Computed values

Compound  Space group  System  observed  Theory  Remark  Result
tetragonal ordered Hf0.5Zr0.5O2  No. 88  -  -  DFT-PBEsol  -  calculated width of the largest electronic gap close to E_F 4.261 eV; calculated electronic gap between occupied and empty levels 4.261 eV
rock salt PbTe  -  (110) facet, t_film = 13.6 Å  bulk PbTe (NaCl type, Fm-3m): band gap 0.29 eV (at L)  PBE0@PBE  -  calculated energy gap 1.80 eV
trigonal Al3AuCo  No. 156  (11-20) facet, t_film = 4.1 Å  -  DFT (LDA)  -  WF 4.80 eV
ZnSiO3  C2/m  neutral Zn vacancy, 30-atom cell, from the pure elements  -  r2SCAN+rVV10  doubtful: it includes the strain energy of another functional's geometry  ΔE_f 5.69 eV
trigonal Al3Ga4BN4As4  No. 156  -  -  DFT-PBEsol  -  a 7.033 Å; length of lattice vector c 5.808 Å
trigonal SnGe4C  No. 156  -  -  DFT-PBEsol  -  a 3.857 Å; length of lattice vector c 9.739 Å; theoretical density 5.576 g/cc; average nearest-neighbor distance 2.262 Å; minimum distance between any two atoms 1.967 Å
monoclinic Al2Ga3InN6  No. 8  Mn replacing Al (site 1 of 2), 25% Mn doping  -  DFT-r2SCAN  -  calculated width of the largest electronic gap close to E_F 0.633 eV; calculated electronic gap between occupied and empty levels 0.240 eV
triclinic Al2GaP3  No. 1  Zn replacing Al (site 2 of 4), 1 in every 8 substituted  -  DFT-PBE  -  a 3.871 Å; unit-cell parameter b 6.414 Å; length of lattice vector c 10.25 Å; ⟨d⟩ from the doped site to its 4 NNs 2.380 Å; volume change per atom -0.284 %
monoclinic Al3Zr  No. 12  Ge replacing Al (site 2 of 3), 1 in every 24 substituted  -  DFT-r2SCAN  -  density of electronic states g(E) within roughly 0.4 eV on either side of the Fermi level 0.259 states/eV per atom
SnGe  P3m1  Pb substituting for Ge (site 1 of 3), 1 in 12  -  LDA+SOC  -  density of electronic states g(E) within roughly 0.4 eV on either side of the Fermi level 0.166 states/eV per atom
SnPb2GeSi8  Cm  -  -  DFT-PBEsol  -  theoretical density 4.781 g/cc; average nearest-neighbor distance 2.427 Å; a 15.10 Å; unit-cell parameter b 4.063 Å; length of lattice vector c 9.786 Å; ∠(a, c) of the conventional cell 106.0 degrees
rhombohedral Al2Ru4NbTi  No. 166  -  -  r2SCAN+SOC  doubtful  density of electronic states g(E) within roughly 0.4 eV on either side of the Fermi level 0.452 states/eV per atom
Mg2Zn2S3Se  Amm2  -  -  HSE06@PBE  -  calculated energy gap 3.10 eV
rhombohedral Pb2CGe  No. 160  -  -  PET-OMat-S (machine-learned potential)  -  atomic volume 26.1 Å³/atom
InGa2AlP4  Cm  -  -  HSE06@PBE  -  calculated smallest direct gap 1.910 eV
rock salt SnSb  No. 225  -  -  DFT-PBEsol  -  density of electronic states g(E) within roughly 0.2 eV on either side of the Fermi level 0.482 states/eV per atom; Fermi-surface average of v_F 13.02 10⁵ m/s
tetragonal TiSrO3  No. 140  -  volume 11.84 Å³/atom (diffraction)  r2SCAN+D3(BJ)-ATM  -  atomic volume 11.8 Å³/atom
Ni3Fe  Pmmn  -  Ni3Fe (Pm-3m): volume 11.14 Å³/atom (diffraction)  DFT-PBE  -  atomic volume 11.1 Å³/atom
thortveitite-type In2Ge2O7  No. 12  (110) facet, t_film = 5.3 Å  -  DFT (LDA)  doubtful: it includes the strain energy of another functional's geometry  E_surf 1.31 J m⁻²
rhombohedral LaGaO3  R-3c  neutral Ga vacancy, 30-atom cell  undoped LaGaO3 (orthorhombic perovskite, Pnma): band gap 4.4 eV  DFT-PBEsol  -  calculated width of the largest electronic gap close to E_F 3.802 eV; calculated electronic gap between occupied and empty levels 0.000 eV
hexagonal ordered Hf0.25Zr0.75  No. 194  -  -  DFT-PBEsol  -  density of electronic states g(E) within roughly 0.4 eV on either side of the Fermi level 1.027 states/eV per atom
monoclinic Ge2BiSbTe5  No. 8  -  -  DFT-PBEsol  -  a 13.45 Å; unit-cell parameter b 6.059 Å; length of lattice vector c 9.516 Å; theoretical density 6.705 g/cc; average nearest-neighbor distance 2.865 Å; ∠(a, c) of the conventional cell 134.6 degrees
tetragonal SnSi2  No. 119  (100) facet, 8.3 Å slab, dangling bonds saturated with H  -  DFT (LDA)  -  calculated smallest direct gap 0.779 eV
MoSTe  -  sheet  -  DFT-r2SCAN  doubtful: it includes the strain energy of another functional's geometry  heat of formation -0.60 eV atom⁻¹
orthorhombic Si3Ge2Sn  No. 44  (010) facet, 6.0 Å slab, dangling bonds saturated with H  -  HSE06@PBE  -  ionization potential (IP) 4.87 eV
hexagonal IrMn3  No. 194  -  -  MACE-MPA-0 (machine-learned potential)  -  atomic volume 11.8 Å³/atom
rhombohedral NiMnTe2  No. 166  (11-20) facet, t_film = 3.8 Å  -  DFT-PBEsol  doubtful  density of electronic states g(E) within roughly 0.2 eV on either side of the Fermi level 0.796 states/eV per atom; spin polarisation of the electronic states near the Fermi level 80.37 %; maximum local spin moment 3.829 μ_B
monoclinic Sc2O3  No. 12  (100) facet, t_film = 22.5 Å  -  DFT-PBEsol  -  electron affinity χ 2.78 eV
monoclinic Se2S  No. 5  -  -  PBE+D3(BJ)  doubtful  atomic volume 23.9 Å³/atom
tetragonal CoRuSi2  No. 123  (110) facet, t_film = 4.1 Å  -  DFT-PBE  -  WF 4.98 eV
tetragonal ordered Sn0.375Si0.625  No. 121  -  -  GFN1-xTB (tight binding)  -  atomic volume 18.1 Å³/atom
Mg3P2  Pn-3m  (111) surface, 13.9 Å film  -  DFT-r2SCAN  -  ionization potential (IP) 4.28 eV